Formula	Space group	System	Functional	Remark	Computed smallest direct gap [eV]	observed
Mg2AgInS4	Cm	-	TPSS	-	0.842	-
SiS2	P6322, #182	-	DFT-HSE06	-	2.758	-
SrBi2O4	C2/m, #12	uniaxial ε_[001] = +2%, ε_⊥ = 0	r²SCAN+D3(BJ)	-	3.240	-
SrInS2Cl	C2/m	on the lattice of SrBiS2Cl	DD-r²SCANH	-	3.112	-
RaS2	C2/c, #15	(001) biaxial strain, ε = -1.6%	DFT-r2SCAN	-	2.005	-
CaAl2S4	I422, #97	keeping the SrAl2S4 lattice	DFT-HSE06	-	4.785	unstrained CaAl2S4 (Fddd): band gap 4.83 eV (single crystal, 13 K, optical absorption)
monoclinic BaBiO3	C2/m, #12	-	optB88-vdW	doubtful: the gap is so narrow that the bands may be crossed or inverted	0.763	-
ZnN6	P21/c	+0.75% uniaxial strain along [010]	PBEsol+D3(BJ)	-	3.848	-